| Compound | Symmetry | System | Functional | Remark | net spin moment [Bohr magnetons per atom] | lab value |
|---|---|---|---|---|---|---|
| SrCuMnSe3 | Cmcm | (110) surface, 11.2 Å film | DFT-HSE06 | - | 0.7 | - |
| YMn2GeSi | - | (100)-cut slab, thickness ≈ 8 Å | DFT-PBEsol | - | 0.8 | - |
| tetragonal FeRh4ZnPb2 | P4/mmm | - | DFT-r2SCAN | - | 0.5 | - |
| orthorhombic CoSeBr | Pmmn | - | DFT (LDA) | - | 0.0 | - |
| L21 ZrCo2Al (110) | - | 8.5 Å slab | HSE12s | - | 0.6 | - |
| monoclinic Hf2VSnS8 | P2/m | freestanding sheet, 1 ML | r2SCAN+D3(BJ) | - | 0.1 | - |
| cubic MnFeAl2 | Fm-3m | - | optPBE-vdW | - | 0.7 | MnFeAl2 (alloy, Pm-3m): saturation moment per atom 0.4725 μB (5 K, vibrating sample magnetometry) |
| hexagonal FePt5 | P-62m | - | HSE03 | - | 0.9 | - |
| MnIr4 | I4/m | - | OFR2 | not the ground state | 0.6 | - |
| trigonal Mn2ZnO6 (10-11) | P-31m | 11.9 Å slab | DFT-r2SCAN | - | 0.4 | - |
| monoclinic MnSn2O2Cl2 | C2/m | - | DFT (LDA) | not the ground state | 0.7 | - |
| MnIr5 | Cmmm | (010) surface, 17.0 Å film | DFT-PBEsol | - | 0.3 | - |